Simulation summary

Task: estimate the r2SCAN+D4 result for monoclinic BiAsO<sub>3</sub> (P2<sub>1</sub>/c, monoclinic).
Answer: volume per atom 15 Å^3/atom

Task: estimate the r2SCAN meta-GGA result for cubic Au<sub>6</sub>RhLi<sub>4</sub>Ge<sub>6</sub> (Im-3m, cubic).
Answer: volume per atom 17 Å^3/atom

Task: estimate the r2SCAN+rVV10 result for hexagonal In<sub>5</sub>ScS<sub>9</sub> (P6<sub>3</sub>cm, hexagonal).
Answer: volume per atom 22 Å^3/atom

Task: estimate the HSE06 hybrid DFT result for CsIn(TeO3)BrCl (P-1).
Answer: volume per atom 27 Å^3/atom

Task: estimate the r2SCAN meta-GGA result for orthorhombic Li<sub>5</sub>Si<sub>2</sub>B<sub>12</sub> (Amm2, orthorhombic).
Answer: volume per atom 11 Å^3/atom

Q: What does r2SCAN meta-GGA give for cubic ordered In<sub>0.75</sub>Al<sub>1.25</sub>O<sub>3</sub> (Ia-3d, cubic)?
A: The volume per atom is 10 Å^3/atom.

Task: estimate the r2SCAN+rVV10 result for tetragonal InScAg<sub>2</sub>Te<sub>4</sub> (I-42m, tetragonal).
Answer: volume per atom 33 Å^3/atom

Task: estimate the r2SCAN+rVV10 result for orthorhombic ordered Mg<sub>0.2</sub>Zn<sub>0.8</sub>S (Cmc2<sub>1</sub>, orthorhombic).
Answer: volume per atom 20 Å^3/atom

Task: estimate the r2SCAN+U result for monoclinic VPbTl<sub>2</sub>O<sub>4</sub> (P2<sub>1</sub>/m, monoclinic).
Answer: volume per atom 22 Å^3/atom

Q: What does r2SCAN meta-GGA give for monoclinic BeB<sub>2</sub>O<sub>4</sub> (P2<sub>1</sub>/c, monoclinic)?
A: The volume per atom is 7 Å^3/atom.

Task: estimate the r2SCAN meta-GGA result for monoclinic AgRb<sub>3</sub> (C2/m, monoclinic).
Answer: volume per atom 66 Å^3/atom

Task: estimate the DFT (PBEsol) result for monoclinic MoAu<sub>3</sub>Te<sub>3</sub> (Pm, monoclinic).
Answer: volume per atom 22 Å^3/atom

Q: What does r2SCAN meta-GGA give for HfTa13C7 (P3)?
A: The volume per atom is 14 Å^3/atom.

Task: estimate the r2SCAN meta-GGA result for CuAu-ordered InGaP2 (P-4m2).
Answer: volume per atom 23 Å^3/atom

Q: What does r2SCAN meta-GGA give for ferroelectric orthorhombic ZrO<sub>2</sub>?
A: The volume per atom is 11 Å^3/atom.
In the lab, it shows a volume of 11.28 Å³/atom (diffraction).

Task: estimate the r2SCAN meta-GGA result for LaAgMgTeO6 (P21).
Answer: volume per atom 12 Å^3/atom

Task: estimate the r2SCAN+rVV10 result for monoclinic In<sub>4</sub>Cu<sub>2</sub>Se<sub>7</sub> (C2, monoclinic).
Answer: volume per atom 26 Å^3/atom

Task: estimate the r2SCAN meta-GGA result for monoclinic Lu<sub>4</sub>SiAsSe<sub>2</sub> (P2/m, monoclinic).
Answer: volume per atom 23 Å^3/atom

Q: What does HSE06+D3 give for rhombohedral Pb<sub>2</sub>Li<sub>2</sub>Te<sub>3</sub> (R-3m, rhombohedral)?
A: The volume per atom is 28 Å^3/atom.

Task: estimate the r2SCAN+rVV10 result for triclinic AlCd<sub>3</sub>CuTe<sub>5</sub> (P1, triclinic).
Answer: volume per atom 31 Å^3/atom

Task: estimate the r2SCAN+rVV10 result for cubic NOF<sub>3</sub> (Pa-3, cubic).
Answer: volume per atom 12 Å^3/atom

Task: estimate the r2SCAN meta-GGA result for cubic Y<sub>3</sub>CaSe<sub>4</sub> (Pm-3m, cubic).
Answer: volume per atom 24 Å^3/atom

Q: What does r2SCAN meta-GGA give for orthorhombic AlSbO<sub>4</sub> (Pbcn, orthorhombic)?
A: The volume per atom is 10 Å^3/atom.

Task: estimate the r2SCAN+rVV10 result for monoclinic Sr<sub>2</sub>PH (P2<sub>1</sub>/c, monoclinic).
Answer: volume per atom 25 Å^3/atom

Q: What does r2SCAN meta-GGA give for monoclinic Ti<sub>5</sub>N<sub>6</sub> (C2/m, monoclinic)?
A: The volume per atom is 10 Å^3/atom.

Task: estimate the r2SCAN meta-GGA result for BaZnSnWO6 (R3m).
Answer: volume per atom 14 Å^3/atom

Q: What does r2SCAN meta-GGA give for monoclinic VCuF<sub>4</sub> (P2<sub>1</sub>/c, monoclinic)?
A: The volume per atom is 11 Å^3/atom.

Task: estimate the r2SCAN+U result for rhombohedral GaBiO<sub>3</sub> (R3c, rhombohedral).
Answer: volume per atom 12 Å^3/atom

Task: estimate the r2SCAN meta-GGA result for trigonal Tm<sub>15</sub>H<sub>4</sub>O<sub>15</sub>F<sub>11</sub> (P3m1, trigonal).
Answer: volume per atom 12 Å^3/atom

Task: estimate the r2SCAN meta-GGA result for Fe8Co3Au (P4/nmm).
Answer: volume per atom 12 Å^3/atom

Task: estimate the r2SCAN meta-GGA result for tetragonal Hf<sub>2</sub>N (P4<sub>2</sub>/mnm, tetragonal).
Answer: volume per atom 15 Å^3/atom

Task: estimate the r2SCAN meta-GGA result for orthorhombic PtMo<sub>2</sub> (Cmcm, orthorhombic).
Answer: volume per atom 16 Å^3/atom